First-principles data

According to PET-OMAD-S (machine-learned potential), PbHg2SeTe2 in Imm2 has an average volume per atom of 36.0 Å³ per atom.

At the bond-order (force field) level, CdTe (cadmium telluride) ((001)-plane biaxial strain: -1.2%) shows an average volume per atom of 33.7 Å³ per atom. In experiments on unstrained CdTe (F-43m), the volume is 34.01 Å³/atom (diffraction).